First-principles data

rev-vdW-DF2 predicts that Cd₄SnS₃Te₂ (R3m) has a density of states within about 0.2 eV of the Fermi level of 0.185 states/eV per atom.
r2SCAN predicts that LaTlS2 (Imma) has a hole mass (harmonic mean over directions) of 0.679 m_e and an energy relative to the R-3m order of 119.2 meV/atom.
PBEsol predicts that ZnSiP2 (Pna21) (+0.75% uniaxial strain along [100]) has a volume of 18.8 Å³ per atom.
PET-OMAD-S (machine-learned potential) gives trinickel diselenide (Cmcm) a volume of 13.4 Å³ per atom. In experiments on Ni3Se2 (R32), the volume is 15.22 Å³/atom (diffraction).
B3PW91 predicts that Rb₂K₂CdBi₂ (R3̄m) (under biaxial strain of +2% in the (101̄0) plane) has a calculated band gap of 1.18 eV.
MACE-MPA-0 (machine-learned potential) predicts that VNi₆Si (P4/mmm) has a lowest optical phonon at the zone centre (negative if imaginary) of 133.5 cm⁻¹.
r2SCAN predicts that YLu₂Au₃ (P4/mmm) has a lattice constant a of 3.540 Å, a lattice constant c of 10.56 Å, a density of 12.92 g/cm³ and a mean distance to the nearest neighbour of 3.042 Å.
r2SCAN+rVV10 gives Ag₇Cd (Fm3̄m) a density of states within about 0.2 eV of the Fermi level of 0.275 states/eV per atom.
r2SCAN gives LiCu₂F₄ (Fd3̄m) (same cell size and shape as LiAg₂F₄) a net magnetic moment of 0.14 μB per atom.
PBEsol predicts that KTlO (C2/m) (-0.8% strain applied along the [100] axis) has a volume of 22.9 Å³ per atom. Measurements on unstrained KTlO (C2/m) find a volume of 23.41 Å³/atom (diffraction).
PBEsol gives TiMnFePt (F4̄3m) (under biaxial strain of +1.5% in the (001) plane) a density of 10.85 g/cm³, a mean distance to the nearest neighbour of 2.601 Å, a shortest distance from Pt to its first shell of neighbours of 2.601 Å, a longest distance from Pt to its first shell of neighbours of 2.601 Å and a strain normal to the (001) plane of -2.013 %.
PBEsol gives BaSrZrS₄ (I4mm) (remark: doubtful) a mean electron effective mass of 0.23 electron masses.
HSE06 gives Sc₂MnZrO₆ (R3) a largest spin moment on one atom of 4.568 μB.
PBEsol gives ScCu₄Cd (F4̄3m) a lowest optical phonon at the zone centre (negative if imaginary) of 112.0 cm⁻¹.
PBEsol predicts that thortveitite-type cobalt pyrophosphate (parallel spins) has a net magnetic moment of 0.55 μB per atom.
LDA predicts that CuAuSn (I4/mmm) (under biaxial strain of +1% in the (001) plane) has a volume of 17.4 Å³ per atom.
SevenNet-l3i5 (machine-learned potential) predicts that LiCu₃ (Pm3̄m) has a formation energy of -0.04 eV per atom.
WC gives SnTiVN₄ (Cmc2₁) a density of states within about 0.4 eV of the Fermi level of 0.313 states/eV per atom.
HSE06 gives ordered Sr₀.₅Ca₀.₅F₂ (P4/mmm) (under biaxial strain of -2% in the (001) plane) a lattice constant a of 3.902 Å, a lattice constant c of 17.21 Å, a density of 3.872 g/cm³, a mean distance to the nearest neighbour of 2.413 Å, a shortest distance from Sr to its first shell of neighbours of 2.464 Å and a longest distance from Sr to its first shell of neighbours of 2.466 Å.
AM05 gives In₂AlP₃ (Imm2) a lowest optical phonon at the zone centre (negative if imaginary) of 68.63 cm⁻¹.
r2SCAN gives NaLi₃Au₄Br₈ (R3̄m) (under biaxial strain of -1.2% in the (0001) plane) an energy relative to the unstrained cell of 0.768 meV/atom and a mean in-plane stress, positive in tension of -0.333 GPa.
r2SCAN predicts that Co₂InGe (Fm3̄m) has a volume of 13.6 Å³ per atom.
HISS predicts that ordered V₃Sn₀.₅Ge₀.₅ (Pm3̄) has a lowest optical phonon at the zone centre (negative if imaginary) of 124.1 cm⁻¹.
PET-OMAD-S (machine-learned potential) predicts that ZrMo₂SiC₄ (P3m1) has a volume of 12.7 Å³ per atom.
PBEsol gives La₃Ni₂C₆ (I4/mmm) (remark: without LO-TO splitting) a highest zone-center phonon frequency of 655 cm⁻¹.
PBEsol gives Y8C2BiP3 (Amm2) a lowest optical phonon at the zone centre (negative if imaginary) of -88.73 cm⁻¹.
r2SCAN predicts that Ag₂CuAl₄ (R3m) (under biaxial strain of -2% in the (0001) plane) has a lattice constant a of 2.832 Å, a lattice constant c of 45.82 Å, a density of 6.059 g/cm³, a mean distance to the nearest neighbour of 2.692 Å, a shortest distance from Ag to its first shell of neighbours of 2.785 Å and a longest distance from Ag to its first shell of neighbours of 2.832 Å.
rev-vdW-DF2 gives MoPd₅Si₄ (P4/mmm) a density of states within about 0.2 eV of the Fermi level of 0.488 states/eV per atom.
r2SCAN predicts that Cd₂Hg₂SeTe₃ (P1) has an energy relative to the Amm2 order of 3.391 meV/atom.
PET-OMat-S (machine-learned potential) gives RePd₁₂ (Im3̄) a longitudinal speed of sound in a polycrystal of 4.349 km/s, a transverse speed of sound in a polycrystal of 2.007 km/s and an elastic Debye temperature of 268.2 K.
PBEsol predicts that ordered Mg₀.₅Hg₀.₅S (Cm) (under biaxial strain of +1% in the (001) plane) has a calculated band gap of 1.05 eV.
r2SCAN+rVV10 predicts that C₆H₁₈Cr₂N₁₂ (R3̄) (at 2 gigapascals) has a net magnetic moment of 0.16 μB per atom.